First-principles data

Formula	Space group	System	Functional	Remark	Result	experimental value
PdHfO3	R-3	(11-20) face, 8.2 Å thick	DFT (PBEsol)	doubtful: it includes the strain energy of another functional's geometry	surface energy σ 0.30 J/m^2	-
Al2PSb	R3m	(11-20) surface, 16.6 Å film	DFT (PBE)	-	surface energy σ 0.51 J/m^2	-
chalcopyrite CdGeP2	I-42d	Mg substituting for Cd, 1 in 8	r2SCAN meta-GGA	-	theoretical largest Eg near the Fermi energy 1.367 eV; theoretical occupied-unoccupied gap 1.367 eV	undoped CdGeP2 (I-42d): band gap 1.8 eV
TiWTaC3	P3m1	-	DFT (PBEsol)	-	unit-cell edge length a 3.083 Å; unit cell dimension c 7.543 Å; mass per unit volume 12.00 g/cc; mean distance to the closest neighbouring atom 2.172 Å; minimum interatomic distance 2.160 Å	-
pyrite-type nickel disulphide	Pa-3	(110) face, 7.8 Å thick	DFT (PBEsol)	-	work function Φ 5.16 eV	-
Pt3Se5S	R3	nanosheet, 1 monolayer	PBE+D3(BJ)	-	ΔHf -0.23 eV atom⁻¹	-
ordered RuP0.5As0.5	Pmn21	-	PW91	doubtful: it includes the strain energy of another functional's geometry	ΔHf -0.37 eV atom⁻¹	-
Ca3PbF8	Pm-3m	-	MS2	-	theoretical largest Eg near the Fermi energy 5.136 eV; theoretical occupied-unoccupied gap 5.136 eV	-
β-GaS	P63/mmc	P substituting for S, 1 in 16	r2SCAN+D3(BJ)	-	unit-cell edge length a 3.599 Å; unit cell dimension c 15.33 Å; mean dopant–neighbour distance over the 3 closest atoms 2.286 Å; lattice volume change on a per-atom basis -0.204 %	-
W (wolfram)	-	(111) face, 21.1 Å thick	DFT (PBE)	-	theoretical electronic band gap 0.00 eV	bulk W (Im-3m): band gap 0 eV (a metal, no gap)
InN (indium mononitride)	-	(10-10) face, 6.2 Å thick	DFT (PBE)	-	theoretical Eg (direct) 0.641 eV	bulk InN (P63mc): band gap 0.7 eV (300 K, direct)
CsRbAgInCl6	F-43m	-	PET-OMat-S (machine-learned potential)	-	Debye temperature derived from elastic moduli 168.4 K	-
TiSiO4 (titanium orthosilicate)	P2	-	MACE-MPA-0 (machine-learned potential)	-	cell volume per atom 16.1 Å3/atom	-
CdZnSSe	P3m1	-	HSE06 hybrid DFT	-	theoretical largest Eg near the Fermi energy 1.673 eV; theoretical occupied-unoccupied gap 1.673 eV	Cd0.5Zn0.5S0.5Se0.5 (wurtzite, P63mc): band gap 2.45 eV (film, 300 K, optical transmission)
GaTa4Se8	F-43m	neutral Se vacancy (4-fold site), 26-atom cell	DFT (PBEsol)	doubtful	DOS within ~0.4 eV of EF 0.362 states/eV per atom	-
LuNi2Ge2	I4/mmm	(100) face, 6.0 Å thick	DFT (PBE)	-	surface energy σ 1.50 J/m^2	-
BeZnO2	I-42d	(110) face, 7.5 Å thick	DFT-LDA	-	ionization energy 6.66 eV	-
Sr2H2ClBr	P4mm	neutral H vacancy, 24 atoms/cell	TASK	-	cell spin magnetic moment 1 μ_B; largest on-site spin moment 0.039 μ_B	-
La2AuZn	P4/mmm	-	PET-OMat-S (machine-learned potential)	-	wavenumber of the lowest-lying optical phonon at the Brillouin zone centre (negative if imaginary) 57.61 1/cm	-
Ga4Se3S	P3m1	Pb substituting for Ga (site 3 of 4), 25% Pb	PBE+D3(BJ)	-	unit-cell edge length a 3.766 Å; unit cell dimension c 16.12 Å; mean dopant–neighbour distance over the 4 closest atoms 2.862 Å	-
half-Heusler DyNiSb	-	-	PW91	-	net magnetization 1.69 μB/atom	-
ordered Si0.875Ge0.125	P-43m	-	DFT (PBEsol)	-	maximum phonon frequency at Γ (simulation cell) 496.9 1/cm; mixing energy relative to Si and Ge in the Fd-3m structure 4.818 meV atom⁻¹	-
ordered Sc0.5Al0.5N	R3m	(11-20) face, 9.7 Å thick	HSEsol	-	theoretical electronic band gap 3.10 eV	-
WMoSi4	Cmmm	-	DFT (PBE)	-	cell volume per atom 13.6 Å3/atom	-
rutile GeO2	P42/mnm	(101) surface, 9.6 Å film	DFT (PBEsol)	-	E_vac − E_CBM 6.20 eV	-
HfPdSi	Pnma	(010) surface, 7.7 Å film	DFT (PBEsol)	-	surface energy σ 2.55 J/m^2	-
In2Ga2SSe3	P3m1	neutral Ga vacancy (site 2 of 2), 32 atoms/cell	PBE+D3(BJ)	-	average nearest-neighbor outward relaxation at the defect site -0.575 Å; displacement d_max of the most displaced host atom 1.158 Å	-
rock-salt ytterbium(II) sulfide	-	(001) face, 11.3 Å thick	HSEsol	4f levels left out	theoretical electronic band gap 2.88 eV	bulk YbS (Fm-3m): optical gap 0.98 eV (optical spectroscopy)
Hf2TiSnO8	P2	-	AM05	doubtful	average electron effective mass 1.25 m_e	-
PbS (lead monosulfide)	-	nanosheet	DFT (PBEsol)	-	E_vac − E_CBM 2.90 eV	-
NbMoN2	P-6m2	C on the N site (next to 3 Mo and 3 Nb), 25% C doping	DFT (PBEsol)	-	unit-cell edge length a 2.912 Å; unit cell dimension c 11.31 Å; mean dopant–neighbour distance over the 6 closest atoms 2.202 Å; lattice volume change on a per-atom basis 0.933 %	-
Sb2AsPO10	C2	-	HSE06@PBE	-	theoretical electronic band gap 3.89 eV	-